As$_2$Cd$_2$O$_7$ in C2/m, in the unit cell of Zn$_2$As$_2$O$_7$; HSE06@PBE; calculated minimum vertical band gap 4.405 eV
I$_4$Zr in C2/c, -0.75% (001) biaxial strain; PBE+D3(BJ); calculated minimum vertical band gap 1.694 eV
MgO$_4$Sn$_3$ in Amm2; LDA+U; calculated minimum vertical band gap 2.049 eV
LaZnNO in P4/nmm; r2SCAN0; calculated minimum vertical band gap 3.565 eV
Ge$_3$Hf$_3$N$_8$ in P-6; PBE0; calculated minimum vertical band gap 3.410 eV
Al$_4$As$_3$P in P3m1; GGA-PBEsol; calculated minimum vertical band gap 1.641 eV
B$_4$N$_3$P in P-6m2; HSE06@PBE; calculated minimum vertical band gap 0.382 eV
AlN; GW (G0W0@PBE); calculated minimum vertical band gap 5.601 eV; vs lab value: band gap = 6.2 eV (adamantine, 300 K)
O$_4$SiSn in Cmmm; DFT-LDA; calculated minimum vertical band gap 1.773 eV
YYbAl2O6 in P-3m1, +3.6% shear strain between [1-100] and [0001]; GGA-PBEsol (remark: 4f levels left out); calculated minimum vertical band gap 3.923 eV
BaO$_6$SrTi$_2$ in Fm-3m, +2.4% (110) biaxial strain; DFT-LDA; calculated minimum vertical band gap 1.621 eV; vs lab value: BaO6SrTi2 (alloy, Pm-3m): smallest direct gap = 3.96 eV (film, optical transmittance)
AlBN$_2$ in P3m1, +4.5% (0001) biaxial strain; GW (G0W0@LDA); calculated minimum vertical band gap 5.803 eV
AlGaN$_2$ in P3m1, -2% (0001) biaxial strain; revPBE+D3; calculated minimum vertical band gap 2.782 eV
zinc blende CSn; HSE06@PBE; calculated minimum vertical band gap 1.524 eV
S$_2$Se$_4$Sn$_3$ in C2/m, +0.5% (100) biaxial strain; optB88-vdW; calculated minimum vertical band gap 0.542 eV
Cd$_5$Te$_6$Zn in P31m; rSCAN; calculated minimum vertical band gap 1.206 eV
HfO$_4$Ti in Cmmm; HSE06 hybrid DFT; calculated minimum vertical band gap 3.900 eV
indium gallium aluminum nitride (In₂GaAlN₄) in Cm; HSE06@PBE; calculated minimum vertical band gap 1.743 eV
Ge$_2$SeSn$_2$Te$_3$ in Cm, -1.6% axial strain in the [001] direction; AM05; calculated minimum vertical band gap 0.462 eV
anatase HfO$_2$ in I4$_1$/amd; DFT-LDA; calculated minimum vertical band gap 4.721 eV; vs lab value: HfO2 (phase not stated): smallest direct gap = 5.9 eV
HfO$_4$Zr in P2$_1$/c; GGA-PBEsol; calculated minimum vertical band gap 3.702 eV
14H-SiC in P3m1, +1.5% biaxial strain in the (10-10) plane; revPBE; calculated minimum vertical band gap 2.870 eV; vs lab value: unstrained SiC (3C, F-43m): smallest direct gap = 6.0 eV (298 K)
GeSeSnTe, sheet, +1.6% in-plane uniaxial strain perpendicular to the shortest lattice vector, other dimensions fixed; DFT-LDA; calculated minimum vertical band gap 0.785 eV
La2PbS4 in I-42d, +1.5% uniaxial strain along [110]; vdW-DF; calculated minimum vertical band gap 2.299 eV